DFT results

formula, symmetry, system, theory, remark, result, expt.
LiAg2Pb, Fm-3m, -, PET-MAD-S 1.6 (machine-learned potential), -, lowest zone-centre optic mode frequency (negative when imaginary) 68.30 cm-1, -
HfO2, P42/nmc, -, BLYP, -, lowest zone-centre optic mode frequency (negative when imaginary) -47.41 cm-1, -
SSeSn, "P63mc, No. 186", "under biaxial strain of +1.6% in the (0001) plane, other dimensions fixed", PBE+D3(BJ), -, lowest zone-centre optic mode frequency (negative when imaginary) 24.65 cm-1, -
ordered GaP0.5As0.5, "C2, No. 5", -, GFN1-xTB (tight binding), -, lowest zone-centre optic mode frequency (negative when imaginary) 66.77 cm-1, -
Fe5Mn2Ni, "Amm2, No. 38", -, PET-OMat-S (machine-learned potential), -, lowest zone-centre optic mode frequency (negative when imaginary) 128.1 cm-1, -
CdI2-type HfSe2, -, under biaxial strain of -1.5% in the (0001) plane, DFT (LDA), -, lowest zone-centre optic mode frequency (negative when imaginary) 105.2 cm-1, -
cubic AlN, "F-43m, No. 216", "under biaxial strain of +1.6% in the (001) plane, other dimensions fixed", DFT (r2SCAN), -, lowest zone-centre optic mode frequency (negative when imaginary) 629.2 cm-1; mean electronic dielectric constant ε_∞ 4.310, "unstrained AlN (zinc blende, F-43m): electronic permittivity = 4.2"
NZr, "P63/mmc, No. 194", under biaxial strain of +3% in the (0001) plane, DFT (PBEsol), -, lowest zone-centre optic mode frequency (negative when imaginary) 163.4 cm-1, -
NbW6, "Fmmm, No. 69", -, PET-OMat-S (machine-learned potential), -, lowest zone-centre optic mode frequency (negative when imaginary) 52.10 cm-1, -
Al5InP6, "Pmm2, No. 25", -, DFT (r2SCAN), -, lowest zone-centre optic mode frequency (negative when imaginary) 71.37 cm-1; mean electronic dielectric constant ε_∞ 7.658; static refractive index n(0) averaged over directions 2.767, -
trigonal Te, P3221, "+3.6% uniaxial strain along [0001], other dimensions held", DFT (r2SCAN), -, lowest zone-centre optic mode frequency (negative when imaginary) 75.08 cm-1, -
TiSnS4, P-3m1, +0.8% biaxial strain in the (0001) plane, PBE+D3(BJ), -, lowest zone-centre optic mode frequency (negative when imaginary) 33.08 cm-1, -
CdHgS2, P3m1, -, r²SCAN+rVV10, -, lowest zone-centre optic mode frequency (negative when imaginary) 27.34 cm-1, -
Ga5InSb6, "R3, No. 146", -, SevenNet-0 (machine-learned potential), -, lowest zone-centre optic mode frequency (negative when imaginary) 44.01 cm-1, -
HfSnSi2O8, Pmmm, -, DFT (PBE), -, lowest zone-centre optic mode frequency (negative when imaginary) -234.6 cm-1, -
AsB2Ga2N3, "Pmm2, No. 25", -, rVV10, -, lowest zone-centre optic mode frequency (negative when imaginary) -90.99 cm-1, -
orthorhombic Se2Si, -, under biaxial strain of +0.75% in the (001) plane, PBEsol+D3, doubtful: it relaxed to a cell whose proportions differ from the given one's by over 8%, lowest zone-centre optic mode frequency (negative when imaginary) 59.33 cm-1, -
tetradymite-type Sb2SeTe2, -, "under biaxial strain of +1.6% in the (0001) plane, other dimensions fixed", PBE+D3(BJ), -, lowest zone-centre optic mode frequency (negative when imaginary) 46.98 cm-1, -
ordered Hf0.5Ti0.5N, "P-6m2, No. 187", -, optB88-vdW, -, lowest zone-centre optic mode frequency (negative when imaginary) 178.6 cm-1, -
HgS, P63mc, -, Stillinger-Weber (force field), -, lowest zone-centre optic mode frequency (negative when imaginary) 38.08 cm-1, -
Al2Cu, P-3m1, +1% uniaxial strain along [1-100], revPBE, -, lowest zone-centre optic mode frequency (negative when imaginary) 152.8 cm-1, -
ordered Si0.5Ge0.5, "P-3m1, No. 164", -, PET-MAD-S 1.6 (machine-learned potential), -, lowest zone-centre optic mode frequency (negative when imaginary) 94.39 cm-1, -
NaMgAs, P4/nmm, -2.4% biaxial strain in the (001) plane, SevenNet-0+D3(BJ) (machine-learned potential), -, lowest zone-centre optic mode frequency (negative when imaginary) 106.4 cm-1, -
O2Sn, "C2221, No. 20", -, DFT (r2SCAN), -, lowest zone-centre optic mode frequency (negative when imaginary) -61.91 cm-1; mean electronic dielectric constant ε_∞ 2.733; static refractive index n(0) averaged over directions 1.653, "O2Sn (P42/mnm): electronic permittivity = 4.05 (average over crystal directions); O2Sn (rutile, P42/mnm): refractive index = 2 (approximate)"
TaFeSb, F-43m, on the lattice of VFeSb, DFT (LDA), -, lowest zone-centre optic mode frequency (negative when imaginary) 219.1 cm-1, -
rock-salt BaS, -, +1% axial strain in the [110] direction, AM05, -, lowest zone-centre optic mode frequency (negative when imaginary) 146.9 cm-1, -
β-N4Si3, -, -, DFT (PBE), -, lowest zone-centre optic mode frequency (negative when imaginary) 176.8 cm-1, -
AlGa5P6, "C222, No. 21", under biaxial strain of +1.2% in the (001) plane, DFT (PBEsol), -, lowest zone-centre optic mode frequency (negative when imaginary) 95.67 cm-1; mean electronic dielectric constant ε_∞ 10.33; static refractive index n(0) averaged over directions 3.213, -
GeN4Si2, "R3m, No. 160", +3% axial strain in the [0001] direction, DFT (PBE), -, lowest zone-centre optic mode frequency (negative when imaginary) 210.7 cm-1; mean electronic dielectric constant ε_∞ 5.988, -
BiCuIP, "R3m, No. 160", -, DFT (LDA), -, lowest zone-centre optic mode frequency (negative when imaginary) 59.55 cm-1, -
hexagonal Na3Sb, P63/mmc, -, SevenNet-l3i5 (machine-learned potential), -, lowest zone-centre optic mode frequency (negative when imaginary) 39.61 cm-1, -
CoGaNb2S2, "Pm, No. 6", -, PET-OMat-S (machine-learned potential), -, lowest zone-centre optic mode frequency (negative when imaginary) 111.0 cm-1, -